Calculated properties

Compound; Space group; Functional; Calculated band gap Eg [eV]; measured
TaIr3Al2; P4/mmm; r2SCAN meta-GGA; 0.00; -
CaCu2SnSe4; I-4; HSE06 hybrid DFT; 1.00; -
orthorhombic K2Ag2GeSe4; Fddd; HSE06 hybrid DFT; 2.03; K2Ag2GeSe4 (orthorhombic): band gap = 2.0 eV
orthorhombic CsYZnTe3; Cmcm; r2SCAN meta-GGA; 1.81; -
monoclinic Sc2GaTe; C2/m; HSE06 hybrid DFT; 0.00; -
AlB2-type zirconium boride; -; DFT-LDA; 0.00; -
triclinic bismuth orthotantalate (BiTaO4); P-1; DD-RSH-CAM with spin-orbit coupling; 4.44; band gap = 2.77 eV (powder, UV-visible diffuse reflectance)
orthorhombic CaNbO3; -; HSE06 hybrid DFT; 0.35; -
wolframite-type manganese(II) molybdate; -; HSE06 hybrid DFT; 2.81; -
monoclinic LiUNbO6; P21/c; HSE06 hybrid DFT; 3.74; -
rhombohedral Ac2SnI2; R-3m; r2SCAN meta-GGA; 0.66; -
orthorhombic ScInTe3; Cmc21; G0W0 with spin-orbit coupling; 1.08; -